Computed values

Within DFT (PBEsol), Ge1 Si1 V1 Zr1 (Pm) is found to have a calculated energy gap of 0.0 eV. Within MACE-MPA-0 (machine-learned potential), C2 Ge1 Si2 Sn1 (P3m1) is found to have an atomic volume of 16 Å³/atom. Within DFT (PBE), hexagonal La2O3 (P-3m1) is found to have a ρ of 6.517 g cm⁻³, a mean distance to the closest neighbouring atom of 2.443 Å, a lattice parameter along the a axis of 3.938 Å, a unit-cell edge length c of 6.182 Å and a shortest interatomic distance involving La of 2.368 Å. Experimentally, it has a density of 6.51 g/cm³ (theoretical full density) and a = 3.937, c = 6.13 Å (hexagonal). Within PW91, wurtzite gallium phosphide (under uniaxial strain of +0.8% in the [112̄0] direction) is found to have a calculated direct gap Eg,dir of 1.284 eV. Experiment gives GaP (P63mc) a band gap of 2.19 eV (nanostructure, film, 10 K, photoluminescence excitation). Within DFT (PBEsol), Ti3VSi4 (Pmmm) (+1.2% uniaxial strain along [100]) is found to have a first-shell Si bond distance (max.) of 2.825 Å and an avg. transverse strain εT of -0.447 %. Within DFT (r2SCAN), Fe3 Li2 Mo1 O8 (Cmc2₁) is found to have a magnetic moment per atom of 0.3 μ_B/atom. SiGe (Cm) was studied in hybrid DFT (HSE06) (remark: doubtful: the step to a band edge, which was taken from another method's bands, may not hold here), where its calculated energy gap equals 0.9 eV. Experiment gives Si0.5Ge0.5 (alloy, amorphous) an optical gap of 1.45 eV (film, hydrogenated a-Si,Ge:H, about 50 at.% Ge, glow discharge, Tauc plot). Within LAK, Hf3 S3 Se5 Ti1 (P3m1) (remark: doubtful: it includes the strain energy of another functional's geometry) is found to have a formation energy per atom of -1.5 eV atom⁻¹.